r2SCAN predicts that BN [P63mc] (temperature: 300, grain: 20) has a max. principal κL (300 K, BTE, r2SCAN) of 133.71 W/(m K), a mean κ_lat at room temperature with no phonon–isotope scattering (r2SCAN phonon BTE) of 77.03 W/(m K), a r2SCAN BTE 4ph share of heat-carrying phonon scattering at room temperature of 7.3 %, a κ-weighted median phonon MFP (r2SCAN, BTE, 300 K) of 309.7 nm, an aa component of the lattice thermal conductivity tensor at room temperature (BTE with r2SCAN force constants) of 41.98 W/(m K) and a lattice contribution to the thermal conductivity along b at room temperature (Boltzmann transport, r2SCAN meta-GGA) of 41.98 W/(m K). Experimentally, BN (h-BN, P63/mmc) has a thermal conductivity of 602 W/(m K) (in the basal plane, 298 K, trilayer, uncertainty 247).

r2SCAN gives beta-Y2Si2O7 [C2/m] (temperature: 300) a max. principal κL (300 K, BTE, r2SCAN) of 10.49 W/(m K), a mean κ_lat at room temperature with no phonon–isotope scattering (r2SCAN phonon BTE) of 8.31 W/(m K), a r2SCAN BTE 4ph share of heat-carrying phonon scattering at room temperature of 15.8 %, a κ-weighted median phonon MFP (r2SCAN, BTE, 300 K) of 40.1 nm, an aa component of the lattice thermal conductivity tensor at room temperature (BTE with r2SCAN force constants) of 10.48 W/(m K) and a lattice contribution to the thermal conductivity along b at room temperature (Boltzmann transport, r2SCAN meta-GGA) of 6.22 W/(m K). In experiments on it, the thermal conductivity is 5.4 W/(m K) (295 K).